## Mo₄SSeTe₆, free-standing 2D crystal, strained +3% along both in-plane axes
DFT-r2SCAN results
density of states within about 0.2 eV of the Fermi level: 0.266 states/eV per atom

## SnHf₂S₆, free-standing 2D crystal
DFT-PBEsol results
electron affinity: 5.50 eV

## rhombohedral Cr₃TaSi₄ (R3), under uniaxial strain of +2% in the [0001] direction
revPBE results
volume: 13.4 Å³/atom

## WS3 (Pm-3m), -1.2% biaxial strain in the (111) plane
rev-vdW-DF2 results
remark: without LO-TO splitting
highest zone-center phonon frequency: 397 cm-1

## tetragonal Cd₇Si (P4/mmm)
DFT-PBEsol results
volume: 20.5 Å³/atom

## InSe, free-standing 2D crystal, uniaxial strain of +1.6% in the sheet plane, transverse to the shortest primitive vector, no Poisson relaxation
HSE06@PBE results
ionization energy: 6.30 eV

## Ge2SSe (Pmmn)
MACE-MPA-0 (machine-learned potential) results
volume: 22.3 Å³/atom

## W₂Se₃S, free-standing 2D crystal, strained +2% along both in-plane axes
Stillinger-Weber (force field) results
energy relative to the unstrained cell: 11.21 meV/atom
mean in-plane stress, positive in tension: 2.825 N/m

## PbCl₂, free-standing 2D crystal
DFT-PBE results
electron affinity: 4.28 eV

## rock-salt InN
DFT-PBEsol results
remark: without LO-TO splitting
highest zone-center phonon frequency: 277 cm-1
observed: InN (F-43m): highest zone-centre phonon = 457 cm⁻¹ (film, Raman scattering)

## trigonal ZrSi₄C₅ (P3m1)
PET-OMAD-S (machine-learned potential) results
formation energy: -0.11 eV/atom

## orthorhombic Ni₂Pd₃IrFe₂ (Pmmm)
AM05 results
density of states within about 0.2 eV of the Fermi level: 0.843 states/eV per atom
spin polarisation near the Fermi level: -27.94 %
largest spin moment on one atom: 3.093 μB